Al4SiC4 [Pnma], no spin by r2SCAN → volume 11.2 Å³ per atom [experimental value: Al4SiC4 (P63mc): volume = 11.20 Å³/atom (298 K, diffraction)]
Se2 Si1 [P21/c, #14] by r²SCAN+rVV10 → volume 27.1 Å³ per atom [experimental value: Se2 Si1 (Ibam): volume = 28.25 Å³/atom (diffraction)]
FeCo3 [P-6m2] by r2SCAN → volume 11.0 Å³ per atom
Cs1 H3 Li2 O3 [Cmcm, #63] by r2SCAN → volume 11.7 Å³ per atom
Cs2 Li1 O4 V1 [Cmc21, #36] by r²SCAN+rVV10 → volume 18.4 Å³ per atom [experimental value: volume = 19.02 Å³/atom (diffraction)]
Pr3Pd2Ge3 [Cmcm], no spin by r2SCAN → volume 23.3 Å³ per atom
olivine-type CaMnGeO4 by r²SCAN+U → volume 13.5 Å³ per atom
Ca2PdSi [P21/m] by revTPSS → volume 24.2 Å³ per atom
BaS2 [C2/c] by r²SCANh → volume 29.8 Å³ per atom [experimental value: volume = 29.04 Å³/atom (diffraction)]
CsMo3Se3 [P63/m] by r2SCAN → volume 26.4 Å³ per atom
Co1 Ru7 [P-6m2, #187] by r2SCAN → volume 13.2 Å³ per atom
ZrAl2Ge [I4/mmm] by OFR2 → volume 17.1 Å³ per atom
NaHfSe2 [P-3m1] by r2SCAN → volume 22.3 Å³ per atom
Ba3 N4 O9 Si6 [P3, #143] by r2SCAN → volume 14.1 Å³ per atom
Al1 Fe1 [P4/mmm, #123] by revTPSS → volume 11.7 Å³ per atom [experimental value: Al1 Fe1 (Pm-3m): volume = 12.32 Å³/atom (diffraction)]
TiCu3 [Pmmn] by r2SCAN → volume 12.6 Å³ per atom